| compound | symmetry | observed | functional | mean atomic volume [Å³/atom] |
|---|---|---|---|---|
| GeSi<sub>4</sub> | C2, no. 5 | - | DFT (PBEsol) | 21 |
| TiW2 | Fmmm | - | EAM (force field) | 16 |
| MoB4 | Immm | - | DFT (PBE) | 9 |
| α-PbF<sub>2</sub> | Pnma, no. 62 | volume 15.91 Å³/atom (diffraction) | DFT (PBEsol) | 16 |
| MoWNbC<sub>3</sub> | Amm2, no. 38 | - | DFT (PBE) | 11 |
| MoTaCN | P3m1, no. 156 | - | PET-OMat-S (machine-learned potential) | 11 |
| Pd<sub>4</sub>Si<sub>3</sub>Ge | Pm, no. 6 | - | WC | 15 |
| double perovskite InAgCs<sub>2</sub>Br<sub>6</sub> | Fm-3m, no. 225 | - | DFT (PBEsol) | 32 |
| Cd<sub>2</sub>TeSe | P-4m2, no. 115 | - | r2SCAN meta-GGA | 32 |
| InScO<sub>3</sub> | R-3, no. 148 | - | MACE-MPA-0 (machine-learned potential) | 13 |
| WGe<sub>2</sub> | I4/mmm, no. 139 | - | DFT (PBEsol) | 15 |
| AlGa<sub>2</sub>InO<sub>6</sub> | Cm, no. 8 | - | SevenNet-0 (machine-learned potential) | 11 |
| reidite (ZrSiO<sub>4</sub>) | - | volume 10.09 Å³/atom (diffraction) | rigid-ion Morse (force field) | 10 |
| 3R-NbS<sub>2</sub> | - | - | PBE+D3(BJ) | 18 |
| AlIn<sub>2</sub>P<sub>2</sub>As | Imm2, no. 44 | - | PET-OMat-S (machine-learned potential) | 25 |
| Co8AsP3 | Pm | - | DFT (PBEsol) | 11 |
| ZrSi2N4 | Pm | - | PET-OMAD-S (machine-learned potential) | 12 |
| Mo<sub>2</sub>WCoSi<sub>8</sub> | Immm, no. 71 | - | MACE-MPA-0 (machine-learned potential) | 13 |
| Nb<sub>4</sub>C<sub>4</sub>N | Cm, no. 8 | - | DFT (PBE) | 12 |
| PtAg<sub>3</sub> | Pm-3m, no. 221 | - | r2SCAN meta-GGA | 17 |
| GaInNSb | P3m1, no. 156 | - | DFT (PBEsol) | 21 |
| MgZn3O4 | Amm2 | - | rigid-ion Morse (force field) | 12 |
| Nb<sub>2</sub>AsP | Imm2, no. 44 | - | SevenNet-l3i5 (machine-learned potential) | 17 |
| O3-CoNaO<sub>2</sub> | - | - | r2SCAN+rVV10 | 9 |